At the r2SCAN meta-GGA level, LuRhIn5 in P4/mmm shows an indium 5s occupation number per atom of 1.0, a DOS-weighted average of E − EF over occupied In 5s states of -6.04 eV, an indium 5p occupation number per atom of 2.0 and a DOS-weighted average of E − EF over occupied In 5p states of -3.54 eV.
At the r2SCAN meta-GGA level, YPt3B in P4mm shows an average partial charge on yttrium by Bader partitioning of 1.91 e, an average partial charge on platinum by Bader partitioning of -0.76 e and an average partial charge on boron by Bader partitioning of 0.37 e.
At the r²SCAN+U level, CaPu2B10O19 in C2 shows an absolute local spin moment on Pu including SOC of 4.18 Bohr magnetons and a total spin moment (SOC included) of 9.69 μB per formula unit.
According to r2SCAN meta-GGA, ScNi2Pd in P4/mmm has a magnetic moment at the Sc site of -0.08 Bohr magnetons, a magnetic moment at the Ni site of 0.36 Bohr magnetons and a magnetic moment at the Pd site of 0.07 Bohr magnetons.
According to r²SCAN+rVV10 shifted to the HSE06 gap, SrErInCl6 in P-31c (remark: 4f levels left out) has an optical absorption edge at 1 μm⁻¹ (direct transitions only) of 4.65 eV, a calculated offset of the absorption onset above the band gap of 0.11 eV, an optical absorption edge at 10 μm⁻¹ (direct transitions only) of 4.89 eV, an α_direct at λ = 589 nm of 0.00 per μm and an ideal solar conversion efficiency of a 0.5 micron thick PV cell without phonon-assisted absorption of 0.0 %.
According to r2SCAN meta-GGA, Sr12MgAg6 in Im-3 has a magnetization M of 0.01 Bohr magnetons per atom.
At the r2SCAN meta-GGA level, Ra2AmSnO6 in Fm-3m shows an absolute local spin moment on Am including SOC of 4.38 Bohr magnetons and a total spin moment (SOC included) of 4.83 μB per formula unit.
At the r2SCAN meta-GGA level, SrRuPdGe2 in I-4m2 shows a L* of 73, a colour parameter a* of 1, a colour coordinate b* of -2 and a CIELAB chroma of 2.
According to r2SCAN meta-GGA, YPt7P2 in I4/mmm has a wavelength of the reflectance dip of 490 nm and a dip reflectivity R_dip of 49 %.
At the r²SCAN+U level, Zn2MnNbO6 in P1 shows a C11 of 321 GPa, a C12 of 148 GPa, a C13 of 123 GPa, a C22 of 257 GPa, a C23 of 102 GPa and a C33 of 245 GPa.
According to r²SCAN+U+rVV10, NH4VO(PO4)·H2O in P21 has an effective valence band density of states (300 K) of 1.6e+21 per cm³, a ΔE to next VB (same spin) of 0.00 eV and an energy spacing ΔE between the α- and β-spin valence-band tops of 1.42 eV.
According to r²SCAN+U, Ra4CaMn2MoO12 in R3m has a magnetization M of 0.00 Bohr magnetons per atom.
According to r2SCAN meta-GGA, scheelite-type ScVO4 has a r2SCAN band gap without spin-orbit coupling of 2.77 eV. As measured, ScVO4 (I41/amd) has an optical gap of 3.49 eV (77 K, lowest band of the luminescence excitation spectrum).
According to r²SCAN+rVV10, Ba2Rh3PdBi4 in P-4m2 has a wavelength of the reflectance dip of 440 nm and a dip reflectivity R_dip of 31 %.
According to r²SCAN+rVV10, NH4AmHP3O10 in P-1 has an average Bader volume of N of 15.0 Å3, an average Bader volume of H of 2.4 Å3, an average Bader volume of Am of 16.9 Å3, an average Bader volume of P of 2.9 Å3 and an average Bader volume of O of 15.9 Å3.
At the r2SCAN meta-GGA level, LaHfRh2 in P4/mmm shows a R at λ = 450 nm of 43 %, a R at λ = 550 nm of 53 %, a R at λ = 633 nm of 56 % and a R at λ = 650 nm of 57 %.
At the r2SCAN meta-GGA level, TiAg9 in C2/m shows an average Bader volume of Ti of 11.6 Å3 and an average Bader volume of Ag of 17.8 Å3.
At the r2SCAN meta-GGA level, Hf5Ge3P in P63/mcm shows a principal EFG component Vzz at the Ge site of 6.97 ×10²¹ V/m², an EFG asymmetry parameter η at the Ge site of 0.58, a magnitude of the Ge quadrupole coupling constant of 33.1 MHz, a Ge NQR frequency ν_NQR (highest line) of 5.36 MHz, a principal EFG component Vzz at the P site of 3.99 ×10²¹ V/m² and an EFG asymmetry parameter η at the P site of 0.00.
At the r2SCAN meta-GGA level, the 193Ir nuclear gamma resonance (NGR) spectrum of Sr2Mg3Ir2 in C2/m shows an Ir isomer shift δ (vs. Ir metal) of 1.17 mm/s.
At the r²SCAN+rVV10 level, LiPtH2F8 in P-1 shows an effective valence band density of states (300 K) of 2.2e+21 per cm³, a ΔE to next VB (same spin) of 0.25 eV and an energy spacing ΔE between the α- and β-spin valence-band tops of 0.16 eV.
At the r2SCAN meta-GGA level, Ti3Cu4Ge2 in P-62m (remark: metallic, and in good metals electrons carry most of the heat) shows a Pugh ratio (K/G) of 1.96, a longitudinal acoustic velocity of 5.98 km/s, a speed of sound (transverse waves) of 3.30 km/s, an average sound velocity of 3.68 km/s, a Debye temperature TD of 454 K and a minimum phonon thermal conductivity of 1.2 W m⁻¹ K⁻¹.
At the r2SCAN meta-GGA level, FeIr6Ga in P4/mmm shows a Fe–Ir nearest-neighbor distance of 2.68 Å, a nearest-neighbour Ir–Ir distance of 2.68 Å and an Ir–Ga nearest-neighbor distance of 2.71 Å.
At the r²SCAN+rVV10 level, Fr2LiLuI6 in Fm-3m shows a CBM effective mass of 1.10 mₑ.
At the r2SCAN meta-GGA level, YAlSn2 in P4/mmm (remark: metallic, and in good metals electrons carry most of the heat) shows a Pugh ratio (K/G) of 2.41, a longitudinal acoustic velocity of 4.09 km/s, a speed of sound (transverse waves) of 2.11 km/s, an average sound velocity of 2.37 km/s, a Debye temperature TD of 245 K and a minimum phonon thermal conductivity of 0.56 W m⁻¹ K⁻¹.